Computed values

half-Heusler NiMnSb (F-43m) (+2.4% uniaxial strain along [001], other dimensions held) was studied in TPSS, where its DOS within ~0.2 eV of E_F equals 0.245 states/eV per atom, its mean carrier speed at the Fermi energy equals 8.124 10⁵ m/s, its spin polarization P close to the Fermi level equals 92.56 % and its largest atomic spin magnetic moment equals 3.721 μ_B. Experimentally, unstrained NiMnSb (half-Heusler, F-43m) has an ordered moment of 3.85 μB (for Mn, spin moment only, XMCD sum rules).

2H-AgNiO2 (No. 194) was studied in r2SCAN meta-GGA, where its DOS within ~0.2 eV of E_F equals 0.408 states/eV per atom, its spin polarization P close to the Fermi level equals 100 % and its largest atomic spin magnetic moment equals 0.983 μ_B. Measurements on AgNiO2 (2H delafossite, charge-ordered tripled cell, P6322) find an ordered moment of 1.552 μB (for Ni, 4 K, neutron powder diffraction).

Within DFT (PBE), rock-salt LaP (-1.5% isotropic strain within the (001) plane) (remark: doubtful) is found to have a DOS within ~0.2 eV of E_F of 0.097 states/eV per atom.

Within r2SCAN meta-GGA, delta′-NbN (P63/mmc) is found to have a DOS within ~0.2 eV of E_F of 0.298 states/eV per atom, a mean carrier speed at the Fermi energy of 4.348 10⁵ m/s and a total energy with respect to the NaCl-type structure of -20.09 meV/atom.

the tungsten silicide WSi2 (No. 71) (at the lattice parameters of TiSi2) was studied in DFT (PBE), where its DOS within ~0.2 eV of E_F equals 0.315 states/eV per atom and its mean carrier speed at the Fermi energy equals 5.919 10⁵ m/s.

Within MS2, Nb3Ga (Pm-3n) (on the lattice of V3Ga) is found to have a DOS within ~0.2 eV of E_F of 0.966 states/eV per atom.

Within r2SCAN meta-GGA, the Er-Cu-Sn compound ErCuSn (No. 216) is found to have a DOS within ~0.2 eV of E_F of 2.360 states/eV per atom, a mean carrier speed at the Fermi energy of 0.394 10⁵ m/s, a spin polarization P close to the Fermi level of -94.60 % and a largest atomic spin magnetic moment of 2.846 μ_B.

Within r2SCAN+D3(BJ)-ATM, the hafnium zirconium vanadium nitride HfZrVN3 (No. 156) (under +6.75% shear between [11-20] and [0001]) (remark: doubtful) is found to have a DOS within ~0.2 eV of E_F of 0.495 states/eV per atom, a strain energy E_s of 30.12 meV/atom and a τ_shear of 13.26 GPa.

Within DFT (PBE), PbCaFeTaO6 (No. 216) is found to have a DOS within ~0.2 eV of E_F of 0.418 states/eV per atom, a spin polarization P close to the Fermi level of -99.99 % and a largest atomic spin magnetic moment of 0.845 μ_B.

Within WC, VZrCN (No. 123) (remark: doubtful) is found to have a DOS within ~0.2 eV of E_F of 0.618 states/eV per atom and a mean carrier speed at the Fermi energy of 4.394 10⁵ m/s.

Ag5NBr2 (No. 166) was studied in DFT (PBEsol), where its DOS within ~0.2 eV of E_F equals 0.230 states/eV per atom.

TiAlO3 (R3c) was studied in r2SCAN meta-GGA, where its DOS within ~0.2 eV of E_F equals 0.558 states/eV per atom, its spin polarization P close to the Fermi level equals 100 % and its largest atomic spin magnetic moment equals 0.904 μ_B.

Within DFT-LDA, GeSb2Te4 (No. 166) (remark: doubtful) is found to have a DOS within ~0.2 eV of E_F of 0.326 states/eV per atom.

the Li-Pt-Cd compound LiPtCd2 (No. 225) was studied in DFT (PBE), where its DOS within ~0.2 eV of E_F equals 0.316 states/eV per atom and its mean carrier speed at the Fermi energy equals 10.55 10⁵ m/s.

HfReS2Se2 (P-6m2) was studied in DFT-LDA, where its DOS within ~0.2 eV of E_F equals 0.447 states/eV per atom.

Within DFT-LDA, hcp Cd (P63/mmc) (at 4.5 GPa) (remark: doubtful: the cell may not be fully relaxed) is found to have a DOS within ~0.2 eV of E_F of 0.303 states/eV per atom and a mean carrier speed at the Fermi energy of 11.39 10⁵ m/s.